Benchmark for MgBe2N2 (P-3m1)

Lattice constant c
- calculated, HSE06 hybrid DFT: 5.05 Å
- calculated, r2SCAN meta-GGA: 5.06 Å
- calculated, DFT (PBEsol): 5.066 Å
- calculated, DFT-LDA: 5.015 Å
- experiment: 5.088 Å (diffraction)

Lattice constant a
- calculated, DFT-LDA: 2.913 Å
- calculated, r2SCAN meta-GGA: 2.939 Å
- calculated, DFT (PBEsol): 2.94 Å
- calculated, HSE06 hybrid DFT: 2.931 Å
- experiment: 2.955 Å (diffraction)

Volume
- calculated, MACE-MPA-0 (machine-learned potential): 7.616 Å³/atom
- calculated, TPSS: 7.719 Å³/atom
- calculated, PET-MAD-S 1.6 (machine-learned potential): 7.564 Å³/atom
- calculated, r2SCAN+D3(BJ)-ATM: 7.5 Å³/atom
- calculated, r2SCAN meta-GGA: 7.57 Å³/atom
- calculated, PET-OMat-S (machine-learned potential): 7.745 Å³/atom
- calculated, DFT (PBE): 7.72 Å³/atom
- calculated, HSE06+D3: 7.24 Å³/atom
- calculated, HSE06 hybrid DFT: 7.52 Å³/atom
- calculated, WC: 7.595 Å³/atom
- calculated, r2SCAN+D4: 7.499 Å³/atom
- calculated, DFT-LDA: 7.343 Å³/atom
- calculated, DFT (PBEsol): 7.582 Å³/atom
- calculated, PET-OMat-S+D3(BJ) (machine-learned potential): 7.469 Å³/atom
- experiment: 7.70 Å³/atom (diffraction)